C14H14B2N2O12Pt (P-1): theory against experiment

Volume. Calculations give 9.45 Å³/atom with r²SCAN+rVV10, 9.674 Å³/atom with r²SCAN+D3(BJ) and 9.836 Å³/atom with rVV10. In the lab it is 10.03 Å³/atom (173 K, diffraction).